Simulation summary

tetragonal CuAl₃ [I4/mmm]
functional: GGA-PBE
volume per atom: 15.2 Å3/atom

rock-salt NaBr, +2% biaxial strain in the (111) plane
functional: GW (G0W0@LDA)
theoretical minimum direct band gap: 6.437 eV
experimental value: unstrained NaBr (Fm-3m): band gap = 7.7 eV (single crystal)

layered LiCoO2 [R-3m]
functional: GGA-PBEsol
unit-cell edge length a: 2.815 Å
lattice parameter c: 13.80 Å
ρ: 5.148 g/cm³
average distance from each atom to its closest neighbor: 1.951 Å
experimental value: a = 2.816, c = 14.05 Å (layered α-NaFeO2 type (HT), powder, hydrothermally synthesised, XRD), density = 5.1 g/cm³ (layered, theoretical density)

hcp Y
functional: GGA-PBEsol
ρ: 4.724 g/cm³
average distance from each atom to its closest neighbor: 3.480 Å
unit-cell edge length a: 3.594 Å
lattice parameter c: 5.589 Å
⟨d⟩ from the Y site to its 12 NNs: 3.537 Å
experimental value: density = 4.47 g/cm³ (hcp, 293 K), a = 3.648, c = 5.732 Å (hcp)

tetragonal BeSO₄ [I4̄]
functional: GGA-PBEsol
theoretical minimum direct band gap: 7.161 eV

wurtzite ZnO [P63mc], at 4 GPa
functional: GGA-PBE
volume per atom: 12.1 Å3/atom
experimental value: ZnO (P63mc) at ambient pressure: volume = 11.90 Å³/atom (293 K, diffraction)

YAlN2 [P3m1]
functional: GGA-PBEsol
mh* (harmonic average over directions): 1.877 m0
Voigt–Reuss–Hill shear modulus: 42.83 GPa
VRH Young's modulus: 116.5 GPa
C11: 201.1 GPa
C12: 92.31 GPa

trigonal AlBPSb [P3m1]
functional: GGA-PBEsol
E_f: -0.06 eV per atom

cubic HfC [Fm3̄m], on the lattice of TiC
functional: RPBE+SOC
density of states N(E) averaged over approximately EF ± 0.2 eV: 0.111 states/eV per atom

rock-salt NbC [Fm3̄m], -0.8% biaxial strain in the (001) plane
functional: PBE+SOC
density of states N(E) averaged over approximately EF ± 0.2 eV: 0.353 states/eV per atom
Fermi velocity averaged over the Fermi surface: 8.215 10⁵ m/s

zinc-blende ZnSe [F4̄3m], +2.25% biaxial strain in the (001) plane
functional: GGA-PBEsol
bulk modulus K: 61 GPa
experimental value: unstrained ZnSe (zincblende, F-43m): bulk modulus = 62 GPa (ultrasonic)

wurtzite ZnS [P63mc], +3% biaxial strain in the (0001) plane
functional: GLLB-SC
mh* (harmonic average over directions): 0.432 m0
experimental value: unstrained ZnS (P63mc): hole mass = 1.4 m_e (along c, top)

YAl2Si2 [P-3m1]
functional: r²SCAN
remark: doubtful
mean free path le of conduction electrons at 300 K: 11.86 nm

WMoCGe [P3m1]
functional: r²SCAN
density of states N(E) averaged over approximately EF ± 0.2 eV: 0.335 states/eV per atom
Fermi velocity averaged over the Fermi surface: 4.733 10⁵ m/s
Drude plasma energy ħω_p averaged over directions: 4.033 eV
ωp (basal plane): 3.397 eV
Drude plasma frequency for light polarized along c: 5.072 eV
ρ × λ (directional average): 15.99 10⁻¹⁶ Ω m²

rhombohedral GaBP₂ [R3m], +1% biaxial strain in the (0001) plane
functional: r2SCAN+rVV10
theoretical Eg: 0.68 eV

CsCl-type AlRu
functional: r²SCAN
intrinsic resistivity at 300 K: 6.9 uOhm cm
experimental value: resistivity = 14.3 μΩ cm (polycrystal, 300 K, van der Pauw)